## Co2Ni3Zn2Ga2Ge2 (space group Immm)
r2SCAN results
net spin moment: 0.00 Bohr magnetons per atom

## Cr4Gd4SiO20 (space group I4_1/a)
r2SCAN results
atomic volume: 12.4 Å^3/atom

## MnAlB4 (space group Pbam)
r2SCAN results
net spin moment: 0.00 Bohr magnetons per atom

## NbMo3O8 (space group P1)
r2SCAN+rVV10 results
heat of formation: -2.31 eV/atom

## Gd3In5 (space group Cmcm), (010) surface
r2SCAN results
surface formation energy: 0.96 J m-2

## Fe2Au (space group I41/amd)
r2SCAN results
net spin moment: 2.02 Bohr magnetons per atom

## WInO3 (space group Pm-3m)
r2SCAN results
theoretical density: 9.17 g cm⁻³
energy above the convex hull of competing phases: 212 meV per atom
cohesive energy E_c: 5.45 eV/atom
density of states at the Fermi energy: 0.22 per eV per atom

## Y3CuSiSe7 (space group P63)
HSE06 results
calculated min. direct gap: 2.63 eV
theoretical density: 5.49 g cm⁻³
energy above the convex hull of competing phases: 2 meV per atom
observed: density = 5.565 g/cm³ (hexagonal, calculated from X-ray cell)

## CrVO4-type GaPO4
HSE06 results
calculated min. direct gap: 5.56 eV
theoretical density: 4.38 g cm⁻³
energy above the convex hull of competing phases: 74 meV per atom
observed: GaPO4 (P3121): band gap = 7.1 eV; GaPO4 (trigonal, P3121): density = 3.567 g/cm³

## Pd3SbS5 (space group P2_12_12_1)
r2SCAN results
theoretical density: 5.70 g cm⁻³
energy above the convex hull of competing phases: 93 meV per atom
cohesive energy E_c: 3.60 eV/atom
density of states at the Fermi energy: 0.25 per eV per atom

## V36Au12C25 (space group Cm)
r2SCAN results
heat of formation: -0.51 eV/atom

## Y2TeO6 (space group P2_12_12_1), (120) facet, slab: large
the study of adsorption in HSE06 (starting from r2SCAN's structures) results
HSE06 adsorption energy of OH: 0.52 eV

## Ni3Ca4O10 (space group Pbca)
HSE06 results
calculated electronic band gap: 2.45 eV

## SrSc8Mg23 (space group P4/mmm), (100) surface
r2SCAN results
surface formation energy: 0.89 J m-2

## ScNi4Ge2 (space group P42/mnm), (210) surface, no spin
r2SCAN results
work function Φ: 4.18 eV

## OsNi2Ta (space group Cmcm)
r2SCAN results
theoretical density: 15.59 g cm⁻³
cohesive energy E_c: 6.57 eV/atom
density of states at the Fermi energy: 0.74 per eV per atom